First-principles data

GFN1-xTB (tight binding) predicts that MoSSe in P-3m1 (remark: doubtful: it relaxed to a cell whose proportions differ from the given one's by over 8%) has a bulk modulus of 48 GPa. SevenNet-l3i5 (machine-learned potential) predicts that LaVO2S in P4/mmm has a bulk modulus of 154 GPa. PET-OMat-S (machine-learned potential) predicts that Ru2RhNi in Pmmm has a bulk modulus of 256 GPa. DFT-PBEsol gives AlNbO4 in Pbcn a bulk modulus of 242 GPa. MACE-MPA-0 (machine-learned potential) predicts that Ga3Al2Sb2As3 in R3m has a bulk modulus of 55 GPa. SevenNet-0 (machine-learned potential) predicts that NaSc2CuO4 in C2/m has a bulk modulus of 76 GPa. DFT (LDA) gives YScGa2N4 in P2/m a bulk modulus of 215 GPa. MACE-MPA-0 (machine-learned potential) predicts that La3BiO4Cl4 in I4mm has a bulk modulus of 59 GPa. DFT-PBE gives MgPb3 in P-6m2 a bulk modulus of 38 GPa. MACE-MPA-0 (machine-learned potential) gives TlGaAlP3 in Imm2 a bulk modulus of 80 GPa. DFT-PBEsol gives SrHfS3 in P3m1 a bulk modulus of 70 GPa. PET-OMat-S (machine-learned potential) gives alpha-GeTe in R3m a bulk modulus of 29 GPa. Measurements on it find a bulk modulus of 36.7 GPa (resonant ultrasound spectroscopy at room temperature).